Relaxed structures from a DFT study of interstitial F in BeO (P63mc)

They can include metastable forms and reference structures, such as a clean host or a free molecule. Learned potentials proposed many of the starting structures, and made any amorphous part.

A periodic cell (Be52FO52, net moment 1 μB), relaxed in r2SCAN with forces of up to 0.33 eV/Å left:
105
Lattice="6.7271 6.991 0 -2.6908 9.3213 0 4.0363 2.3303 8.741" pbc="T T T"
Be 1.377 3.911 0.004
Be 0.018 6.254 0.012
Be 2.725 6.26 0.004
Be 0.03 10.888 0.006
Be 5.366 10.902 0.019
O 4.071 3.899 1.641
O 2.725 6.25 1.644
O 5.408 6.236 1.618
O -1.293 8.573 1.572
O 1.366 8.562 1.626
O 4.032 8.59 1.578
O 6.771 8.561 1.609
O 0.022 10.883 1.649
O 2.698 10.892 1.628
O 4.07 13.185 1.569
O 1.37 3.909 1.654
O 0.013 6.242 1.652
O 5.391 10.892 1.653
Be 4.124 14.732 2.032
Be 4.044 5.443 2.125
Be 5.391 7.859 2.059
Be 2.715 3.121 2.169
Be 1.37 5.463 2.171
Be 0.027 7.793 2.169
Be 2.713 7.8 2.162
Be -1.323 10.106 2.165
Be 1.364 10.111 2.172
Be 4.042 10.124 2.166
Be 6.752 10.115 2.168
Be 2.722 12.442 2.153
Be 5.405 12.44 2.171
O 5.362 7.897 3.629
O 4.158 14.673 3.597
O 2.719 3.126 3.819
O 1.381 5.456 3.82
O 4.088 5.469 3.786
O 0.035 7.788 3.82
O 2.715 7.789 3.813
O 8.076 7.77 3.816
O 1.362 10.116 3.82
O 4.043 10.129 3.815
O 6.755 10.116 3.821
O 2.714 12.447 3.807
O 5.415 12.429 3.816
Be 5.479 6.262 3.853
Be 1.369 3.899 4.349
Be 4.067 3.911 4.341
Be 2.729 6.237 4.341
Be 4.06 8.571 4.315
Be 6.72 8.555 4.347
Be 0.009 10.886 4.345
Be 2.706 10.898 4.346
Be 5.404 10.889 4.345
Be 4.07 13.222 4.306
Be 6.754 13.223 4.339
Be 5.393 15.529 4.344
Be 1.371 8.563 4.352
F 6.075 6.55 5.186
O 4.032 3.892 5.998
O 2.683 6.22 5.995
O 4.079 8.542 5.987
O 1.39 8.558 6
O 6.743 8.596 6.04
O 9.438 8.555 5.997
O 2.714 10.9 5.995
O 5.394 10.906 5.994
O 8.088 10.899 6.002
O 6.739 13.223 5.991
O 4.041 13.264 5.98
O 5.455 15.537 6.041
Be 2.691 3.102 6.524
Be 2.728 7.775 6.529
Be 8.094 7.782 6.535
Be 1.372 10.112 6.522
Be 4.063 10.116 6.52
Be 6.742 10.129 6.54
Be 2.711 12.462 6.521
Be 5.391 12.46 6.524
Be 8.059 12.451 6.527
Be 6.768 14.771 6.541
Be 3.883 5.364 6.625
Be 5.386 7.826 6.647
Be 4.074 14.769 6.618
O 5.202 6.159 6.719
O 2.735 7.777 8.179
O 8.093 7.783 8.195
O 4.061 10.119 8.17
O 6.749 10.131 8.187
O 9.432 10.104 8.181
O 5.395 12.448 8.181
O 2.716 12.461 8.166
O 8.079 12.461 8.175
O 6.766 14.772 8.184
O 8.099 17.107 8.173
O 3.974 5.415 8.293
O 6.804 5.436 8.274
O 5.412 7.855 8.29
Be 4.06 3.873 8.733
Be 9.436 8.553 8.696
Be 2.73 10.904 8.682
Be 5.403 10.899 8.713
Be 8.08 10.912 8.692
Be 6.737 13.225 8.717
Be 5.43 15.548 8.74
Be 8.108 15.535 8.686

A periodic cell (Be52FO52, net moment 1 μB), relaxed in r2SCAN with forces of up to 0.66 eV/Å left:
105
Lattice="6.7271 6.991 0 -2.6908 9.3213 0 4.0363 2.3303 8.741" pbc="T T T"
Be 0.017 1.559 0.011
Be 5.371 6.215 0.029
Be 1.34 8.514 0.004
Be 4.046 8.522 0.004
Be 2.598 6.198 0.145
Be 1.324 12.988 0.097
O 3.877 5.197 0.18
O 1.353 3.882 1.643
O -1.351 8.515 1.645
O 1.335 8.523 1.646
O -0.008 10.838 1.648
O 2.711 10.843 1.639
O 5.379 10.86 1.642
O -0.019 6.189 1.651
O 5.415 6.222 1.699
O 4.029 8.523 1.657
O 6.742 8.544 1.664
O 4.022 13.184 1.653
O 2.613 6.238 1.78
O 1.345 13.083 1.759
Be 1.363 10.066 2.149
Be 2.662 3.074 2.199
Be 1.311 5.422 2.237
Be 4.031 5.426 2.191
Be -0.002 7.743 2.175
Be 2.676 7.774 2.227
Be 5.381 7.756 2.181
Be -1.351 10.065 2.168
Be 4.048 10.069 2.183
Be 6.731 10.1 2.167
Be 2.713 12.376 2.222
Be 5.371 12.41 2.185
Be 4.033 14.738 2.194
O 2.677 3.11 3.808
O 0.004 7.743 3.828
O 5.361 7.746 3.812
O 8.077 7.743 3.832
O 1.394 10.059 3.768
O 4.054 10.077 3.836
O 6.725 10.097 3.806
O 5.379 12.411 3.84
O 4.036 14.728 3.839
O 1.328 5.41 3.872
O 4.037 5.415 3.851
O 2.691 7.759 3.864
O 2.707 12.394 3.857
Be 0.08 10.88 4.233
Be 6.675 8.55 4.283
Be 5.383 15.481 4.327
Be 1.341 3.856 4.381
Be 4.038 3.863 4.369
Be 2.689 6.194 4.375
Be 5.378 6.195 4.363
Be 1.35 8.527 4.364
Be 4.035 8.526 4.378
Be 2.711 10.844 4.371
Be 5.388 10.859 4.374
Be 4.04 13.18 4.385
Be 6.723 13.182 4.383
O 0.167 10.89 5.78
O 6.659 8.537 5.88
O 4.053 3.88 6.023
O 2.691 6.19 6.027
O 5.39 6.2 6.02
O 1.344 8.523 6.016
O 4.031 8.521 6.025
O 2.728 10.847 6.021
O 8.08 10.83 6.03
O 5.396 10.854 6.029
O 4.049 13.191 6.028
O 6.726 13.189 6.028
O 5.39 15.533 5.988
Be 8.111 7.811 6.07
Be 2.722 3.07 6.54
Be 5.386 7.753 6.534
Be 1.364 10.086 6.508
Be 2.699 12.407 6.548
Be 4.044 5.424 6.556
Be 2.688 7.745 6.553
Be 6.732 10.045 6.562
Be 4.051 10.072 6.56
Be 5.388 12.403 6.561
Be 8.077 12.395 6.554
Be 4.04 14.747 6.552
Be 6.727 14.748 6.552
F 8.29 8.427 7.424
O 4.048 5.436 8.206
O 6.716 5.371 8.205
O 2.673 7.751 8.205
O 5.381 7.755 8.204
O 4.024 10.071 8.21
O 6.712 10.058 8.239
O 9.471 10.143 8.242
O 2.688 12.394 8.203
O 5.383 12.396 8.211
O 8.074 12.401 8.201
O 6.713 14.72 8.207
O 8.029 17.069 8.187
Be 5.386 6.202 8.734
Be 4.018 8.519 8.736
Be 2.669 10.845 8.73
Be 4.02 13.147 8.734
Be 6.743 13.159 8.735
Be 9.417 13.186 8.733
Be 8.051 15.517 8.739

A periodic cell (Be52FO52, charge +3, net moment 2 μB), relaxed in r2SCAN with forces of up to 0.41 eV/Å left:
105
Lattice="6.7271 6.991 0 -2.6908 9.3213 0 4.0363 2.3303 8.741" pbc="T T T"
O 5.809 10.624 1.163
O 1.425 3.857 1.596
O 4.059 3.881 1.61
O 0 6.192 1.627
O 2.697 6.195 1.615
O 5.38 6.222 1.611
O -1.32 8.517 1.61
O 1.364 8.53 1.615
O 6.782 8.48 1.595
O 4.037 8.551 1.627
O 0.012 10.855 1.609
O 2.646 10.867 1.607
O 4.02 13.246 1.607
O 4.927 11.13 1.96
Be 4.045 5.431 2.149
Be 2.778 3.073 2.16
Be 1.368 5.434 2.167
Be 2.684 7.719 2.151
Be 0.039 7.772 2.153
Be 5.377 7.754 2.164
Be 7.026 9.92 2.21
Be -1.284 10.028 2.169
Be 1.296 10.059 2.164
Be 2.677 12.442 2.159
Be 4.027 14.82 2.155
Be 3.743 9.941 2.289
Be 5.369 12.755 2.29
O 2.703 3.086 3.788
O 1.361 5.422 3.803
O 4.051 5.424 3.813
O 2.707 7.749 3.803
O 0.019 7.755 3.795
O 5.398 7.764 3.79
O 8.087 7.753 3.795
O 1.353 10.084 3.797
O 4.013 10.068 3.848
O 6.738 10.087 3.755
O 2.71 12.411 3.795
O 5.393 12.459 3.847
O 4.052 14.753 3.789
Be 1.371 3.871 4.34
Be 4.048 3.851 4.309
Be 2.7 6.202 4.312
Be 5.415 6.214 4.308
Be 1.361 8.534 4.338
Be 0.012 10.858 4.348
Be 5.406 15.523 4.345
Be 4.057 8.492 4.362
Be 6.743 8.516 4.35
Be 2.672 10.876 4.38
Be 5.4 10.86 4.37
Be 4.02 13.214 4.372
Be 6.775 13.216 4.364
O 4.055 3.856 5.961
O 2.716 6.194 6.014
O 5.413 6.204 5.961
O 1.36 8.536 5.978
O 4.061 8.527 5.987
O 6.744 8.531 5.981
O 9.433 8.532 5.984
O 2.705 10.861 5.998
O 5.403 10.859 5.984
O 8.085 10.851 5.971
O 4.043 13.193 5.992
O 6.743 13.194 5.984
O 5.403 15.521 5.981
Be 4.091 5.402 6.258
Be 2.7 3.084 6.502
Be 2.703 7.8 6.465
Be 5.41 7.759 6.508
Be 8.089 7.754 6.515
Be 1.351 10.091 6.521
Be 4.056 10.086 6.524
Be 6.742 10.076 6.523
Be 2.713 12.405 6.515
Be 5.389 12.415 6.52
Be 8.049 12.385 6.465
Be 4.071 14.747 6.506
Be 6.741 14.754 6.514
F 4.114 5.392 8.027
O 2.712 7.763 8.141
O 8.082 12.406 8.137
O 6.763 5.419 8.161
O 5.4 7.739 8.173
O 8.086 7.752 8.167
O 4.062 10.07 8.172
O 6.752 10.085 8.173
O 9.439 10.095 8.17
O 2.715 12.401 8.165
O 5.395 12.408 8.165
O 6.755 14.741 8.168
O 8.086 17.082 8.17
Be 9.39 13.214 8.28
Be 4.071 3.652 8.738
Be 5.596 6.286 8.736
Be 4.065 8.536 8.7
Be 6.759 8.548 8.701
Be 9.418 8.515 8.696
Be 2.726 10.831 8.693
Be 5.403 10.856 8.696
Be 8.079 10.853 8.701
Be 4.064 13.18 8.695
Be 6.715 13.194 8.673
Be 5.428 15.528 8.693
Be 8.072 15.545 8.677

A periodic cell (Be52FO52, net moment 1 μB), relaxed in r2SCAN with forces of up to 0.35 eV/Å left:
105
Lattice="6.7271 6.991 0 -2.6908 9.3213 0 4.0363 2.3303 8.741" pbc="T T T"
Be -0.015 1.515 0.087
Be 1.355 3.884 0.056
Be 5.193 10.969 0.086
O -0.224 3.184 0.174
O 4.052 3.882 1.645
O 0.002 6.193 1.641
O 2.692 6.215 1.627
O 5.379 6.215 1.626
O -1.328 8.52 1.637
O 1.345 8.534 1.634
O 4.036 8.552 1.625
O -0.002 10.855 1.641
O 2.669 10.864 1.631
O 4.037 13.21 1.623
O 1.399 3.901 1.709
O 6.745 8.472 1.726
O 5.287 10.921 1.764
Be 4.038 5.433 2.147
Be 4.048 14.753 2.144
Be 2.703 3.087 2.169
Be 1.357 5.436 2.188
Be 0.008 7.751 2.171
Be 2.693 7.767 2.155
Be 5.374 7.768 2.171
Be -1.33 10.062 2.2
Be 1.336 10.087 2.172
Be 3.989 10.084 2.214
Be 6.735 10.089 2.185
Be 2.705 12.418 2.152
Be 5.372 12.464 2.217
O 2.675 3.07 3.791
O 1.345 5.44 3.829
O 4.04 5.431 3.81
O 8.079 7.745 3.842
O 0.012 7.76 3.824
O 2.691 7.765 3.808
O 5.373 7.8 3.784
O 1.345 10.088 3.825
O 4.019 10.085 3.847
O 6.725 10.102 3.838
O 2.715 12.404 3.784
O 4.061 14.747 3.773
O 5.386 12.443 3.851
Be 5.442 6.255 4.235
Be 4.033 3.808 4.25
Be 1.348 3.875 4.347
Be 2.672 6.225 4.314
Be 6.731 8.547 4.349
Be 1.348 8.54 4.358
Be 4.033 8.539 4.358
Be -0.003 10.857 4.362
Be 2.688 10.867 4.367
Be 5.375 10.875 4.361
Be 4.031 13.209 4.354
Be 6.73 13.207 4.373
Be 5.39 15.521 4.361
O 4.007 3.775 5.827
O 5.479 6.308 5.798
O 2.717 6.2 5.977
O 1.357 8.531 6.008
O 4.037 8.538 6.005
O 9.413 8.524 6.01
O 6.737 8.561 6.005
O 2.693 10.863 6.014
O 5.379 10.876 6.011
O 8.075 10.875 6.004
O 4.018 13.215 6.007
O 6.733 13.202 6.015
O 5.397 15.525 6.01
Be 4.109 5.405 6.054
Be 2.697 3.099 6.503
Be 2.705 7.754 6.539
Be 5.395 7.766 6.498
Be 8.072 7.76 6.538
Be 1.347 10.091 6.54
Be 4.038 10.092 6.543
Be 6.729 10.101 6.538
Be 2.666 12.425 6.538
Be 5.369 12.43 6.537
Be 8.083 12.422 6.535
Be 4.029 14.778 6.535
Be 6.732 14.754 6.545
F 4.7 5.117 7.394
O 6.779 5.444 8.231
O 5.367 7.724 8.175
O 2.667 7.772 8.193
O 8.077 7.772 8.193
O 4.041 10.072 8.193
O 6.727 10.09 8.191
O 9.432 10.123 8.179
O 2.688 12.388 8.223
O 5.368 12.415 8.186
O 8.035 12.441 8.189
O 6.734 14.758 8.195
O 8.069 17.09 8.19
Be 4.033 8.522 8.725
Be 6.722 8.531 8.711
Be 9.419 8.554 8.712
Be 2.701 10.859 8.732
Be 5.377 10.863 8.722
Be 8.07 10.883 8.716
Be 4.034 13.194 8.73
Be 6.686 13.2 8.721
Be 5.397 15.536 8.735
Be 8.06 15.555 8.72

A periodic cell (Be52FO52, charge +1), relaxed in r2SCAN with forces of up to 0.13 eV/Å left:
105
Lattice="6.7271 6.991 0 -2.6908 9.3213 0 4.0363 2.3303 8.741" pbc="T T T"
Be 1.396 8.536 0.008
Be -1.292 8.552 0.002
Be 4.063 8.567 0.005
Be 0.04 10.879 0.006
Be 2.718 10.885 -0.001
Be 1.363 13.218 0.001
O 2.288 5.945 1.236
O 1.321 3.809 1.646
O -0.055 6.211 1.648
O 4.074 3.922 1.674
F 5.599 6.183 1.677
O -1.265 8.549 1.659
O 1.435 8.542 1.672
O 6.767 8.53 1.658
O 4.145 8.696 1.67
O 0.043 10.88 1.659
O 2.718 10.907 1.658
O 5.421 10.907 1.654
O 4.053 13.218 1.663
O 3.358 6.544 1.914
Be 2.704 3.107 2.19
Be 1.195 5.335 2.178
Be 0.085 7.758 2.19
Be -1.288 10.102 2.199
Be 1.383 10.118 2.194
Be 6.742 10.088 2.19
Be 4.082 10.199 2.199
Be 2.721 12.428 2.205
Be 5.386 12.429 2.195
Be 4.253 14.693 2.239
Be 2.823 7.975 2.289
Be 5.432 7.972 2.252
Be 4.182 5.332 2.355
O 2.73 3.119 3.841
O 1.398 5.449 3.792
O 0.051 7.777 3.839
O 5.413 7.773 3.832
O 8.114 7.777 3.846
O 1.383 10.114 3.845
O 4.081 10.13 3.846
O 6.756 10.101 3.842
O 5.423 12.44 3.845
O 4.102 14.757 3.835
O 4.13 5.404 3.911
O 2.731 7.832 3.896
O 2.733 12.433 3.852
Be 1.386 3.893 4.367
Be 4.083 3.856 4.42
Be 2.739 6.24 4.365
Be 5.454 6.21 4.402
Be 1.374 8.57 4.4
Be 4.066 8.589 4.405
Be 6.777 8.556 4.383
Be 0.043 10.889 4.37
Be 2.731 10.884 4.387
Be 5.421 10.895 4.388
Be 4.08 13.198 4.399
Be 6.771 13.22 4.374
Be 5.441 15.543 4.381
O 4.069 3.872 6.046
O 2.724 6.221 6.011
O 5.425 6.199 6.007
O 6.753 8.549 6.022
O 1.366 8.557 6.038
O 4.059 8.566 6.013
O 9.451 8.553 6.027
O 2.728 10.883 6.034
O 5.418 10.886 6.027
O 8.112 10.889 6.011
O 4.072 13.209 6.036
O 6.763 13.214 6.019
O 5.415 15.535 6.017
Be 2.718 3.121 6.547
Be 5.372 7.748 6.498
Be 8.106 7.757 6.516
Be 1.393 10.101 6.545
Be 6.764 10.126 6.539
Be 4.063 5.435 6.552
Be 2.714 7.774 6.55
Be 4.076 10.109 6.566
Be 2.731 12.43 6.576
Be 5.42 12.435 6.568
Be 8.105 12.443 6.554
Be 4.073 14.758 6.567
Be 6.756 14.762 6.564
O 5.31 7.714 8.085
O 4.042 5.415 8.2
O 6.753 5.447 8.219
O 2.688 7.77 8.197
O 8.107 7.77 8.174
O 4.077 10.097 8.217
O 6.768 10.102 8.185
O 9.438 10.09 8.225
O 2.727 12.43 8.223
O 5.417 12.427 8.22
O 8.097 12.438 8.2
O 6.744 14.771 8.217
O 8.105 17.097 8.213
Be 6.669 8.505 8.492
Be 9.444 8.542 8.535
Be 4.07 3.88 8.738
Be 5.379 6.193 8.717
Be 4.03 8.536 8.718
Be 9.439 13.211 8.734
Be 8.091 15.532 8.739

A periodic cell (Be52FO52, charge +2, net moment 1 μB), relaxed in r2SCAN with forces of up to 0.17 eV/Å left:
105
Lattice="6.7271 6.991 0 -2.6908 9.3213 0 4.0363 2.3303 8.741" pbc="T T T"
Be 0.063 1.616 0.04
Be 1.336 3.89 0.032
Be -0.04 6.226 0.024
Be -1.256 8.559 0.041
Be 1.377 8.574 0.025
Be 4.065 8.572 0.024
Be 0.005 10.836 0.029
Be 2.719 10.869 0.025
Be 5.393 10.887 0.023
Be 4.056 13.21 0.026
O 4.653 5.774 0.099
Be 2.467 6.304 0.083
Be 1.303 12.966 0.089
O 1.367 3.899 1.679
O 4.038 3.881 1.681
O 0.01 6.229 1.671
O 2.697 6.225 1.67
O 4.081 8.537 1.669
O -1.312 8.559 1.687
O 1.384 8.559 1.675
O 6.758 8.563 1.687
O 0.019 10.877 1.688
O 2.712 10.89 1.674
O 5.397 10.89 1.671
O 4.043 13.247 1.671
F 5.504 6.287 1.979
Be 2.683 3.1 2.23
Be 1.334 5.444 2.228
Be 3.966 5.401 2.242
Be 0.047 7.775 2.212
Be 2.721 7.793 2.225
Be -1.317 10.11 2.224
Be 1.375 10.107 2.212
Be 4.058 10.119 2.207
Be 6.746 10.133 2.21
Be 2.723 12.434 2.22
Be 5.401 12.434 2.211
Be 5.422 7.91 2.285
Be 4.176 14.724 2.284
O 4.058 10.111 3.848
O 6.747 10.121 3.849
O 2.716 12.446 3.849
O 2.711 3.111 3.887
O 4.053 5.45 3.851
O 1.365 5.453 3.856
O 0.029 7.774 3.85
O 2.718 7.777 3.855
O 5.402 7.807 3.886
O 8.104 7.786 3.901
O 1.363 10.114 3.882
O 5.401 12.44 3.853
O 4.078 14.759 3.885
Be 0.036 10.89 4.332
Be 1.348 3.912 4.381
Be 4.077 3.902 4.384
Be 2.706 6.228 4.401
Be 5.408 6.233 4.402
Be 1.371 8.534 4.375
Be 4.044 8.571 4.406
Be 6.732 8.587 4.385
Be 2.732 10.896 4.373
Be 5.4 10.892 4.389
Be 4.066 13.202 4.405
Be 6.744 13.213 4.393
Be 5.419 15.521 4.385
O 4.079 3.913 6.021
O 2.713 6.218 6.046
O 5.406 6.233 6.044
O 1.365 8.527 6.022
O 4.038 8.563 6.046
O 6.721 8.571 6.021
O 2.738 10.89 6.015
O 5.408 10.888 6.042
O 8.074 10.906 6.025
O 4.058 13.203 6.044
O 6.741 13.22 6.044
O 5.396 15.524 6.023
O 9.441 8.556 6.254
Be 8.015 7.739 6.379
Be 2.705 3.276 6.497
Be 1.501 10.021 6.493
Be 4.065 5.466 6.579
Be 2.712 7.758 6.578
Be 5.361 7.783 6.561
Be 4.08 10.114 6.578
Be 6.738 10.123 6.567
Be 2.726 12.438 6.568
Be 5.404 12.436 6.577
Be 8.08 12.46 6.577
Be 4.036 14.736 6.562
Be 6.743 14.755 6.567
Be 9.779 8.748 7.952
O 7.724 7.573 8.073
O 6.702 5.384 8.23
O 4.057 5.467 8.232
O 2.682 7.77 8.227
O 5.327 7.775 8.224
O 1.513 10.083 8.159
O 4.09 10.111 8.237
O 6.764 10.089 8.23
O 9.493 10.243 8.162
O 2.706 12.423 8.232
O 5.405 12.439 8.235
O 8.083 12.443 8.229
O 6.722 14.786 8.231

A periodic cell (Be52FO52, charge +1), relaxed in r2SCAN with forces of up to 0.32 eV/Å left:
105
Lattice="6.7271 6.991 0 -2.6908 9.3213 0 4.0363 2.3303 8.741" pbc="T T T"
Be 1.363 8.537 0.01
Be 4.041 8.534 0.012
Be 2.69 10.865 0.016
Be 4.036 13.197 0.002
O 3.959 3.796 1.643
O -0.036 6.206 1.647
O 2.59 6.183 1.645
O 5.732 6.404 1.605
O -1.243 8.539 1.643
O 6.794 8.613 1.639
O 0.012 10.837 1.646
O 1.345 3.89 1.655
O 1.392 8.529 1.664
O 4.066 8.526 1.664
O 2.7 10.877 1.667
O 5.382 10.87 1.653
O 4.019 13.217 1.656
Be 2.636 3.013 2.189
Be 3.659 5.209 2.187
Be 1.246 5.429 2.195
Be 2.719 7.74 2.198
Be 0.06 7.759 2.193
Be 5.468 7.943 2.205
Be -1.313 10.086 2.186
Be 1.366 10.081 2.187
Be 4.034 10.102 2.193
Be 6.741 10.129 2.195
Be 2.67 12.434 2.197
Be 5.358 12.412 2.189
Be 4.237 14.718 2.206
O 4.886 5.91 2.655
O 8.087 7.744 3.843
O 5.458 7.873 3.847
O 1.359 10.08 3.846
O 4.029 10.093 3.842
O 6.731 10.112 3.846
O 5.35 12.412 3.84
O 4.176 14.744 3.849
O 2.642 3.016 3.851
O 1.252 5.429 3.852
O 2.722 7.716 3.853
O 0.044 7.758 3.85
O 2.656 12.447 3.851
F 3.584 5.165 4.011
Be 5.585 6.318 4.226
Be 1.318 3.868 4.394
Be 1.368 8.539 4.383
Be 4.058 8.544 4.385
Be 6.78 8.584 4.401
Be -0.008 10.816 4.39
Be 2.699 10.856 4.379
Be 5.377 10.866 4.38
Be 4.037 13.198 4.387
Be 6.669 13.199 4.389
Be 5.454 15.532 4.402
Be 3.972 3.665 4.47
Be 2.476 6.258 4.474
O 5.365 6.196 5.897
O 1.352 8.534 6.029
O 4.038 8.533 6.022
O 6.747 8.537 6.045
O 9.424 8.522 6.046
O 2.702 10.863 6.024
O 5.387 10.864 6.027
O 8.073 10.869 6.037
O 4.033 13.19 6.024
O 6.714 13.198 6.037
O 5.392 15.531 6.045
O 4.028 3.843 6.05
O 2.656 6.214 6.053
Be 4.035 5.43 6.527
Be 5.379 7.753 6.527
Be 4.024 14.744 6.526
Be 2.677 3.09 6.577
Be 2.691 7.772 6.58
Be 8.08 7.753 6.578
Be 1.365 10.082 6.557
Be 4.051 10.085 6.56
Be 6.728 10.092 6.572
Be 2.705 12.407 6.572
Be 5.379 12.416 6.569
Be 8.047 12.413 6.594
Be 6.731 14.747 6.575
O 4.041 5.439 8.177
O 6.711 5.427 8.182
O 5.38 7.745 8.182
O 2.689 7.761 8.217
O 4.06 10.084 8.204
O 6.738 10.082 8.219
O 9.43 10.1 8.214
O 2.701 12.415 8.208
O 5.387 12.418 8.215
O 8.07 12.415 8.229
O 6.726 14.75 8.223
O 8.096 17.082 8.208
O 8.089 7.762 8.264
Be 4.065 3.899 8.727
Be 5.377 6.205 8.728
Be 4.034 8.535 8.732
Be 6.702 8.535 8.728
Be 9.449 8.547 8.65
Be 2.733 10.866 8.735
Be 4.042 13.189 8.734
Be 9.42 13.198 8.739
Be 5.365 15.497 8.727
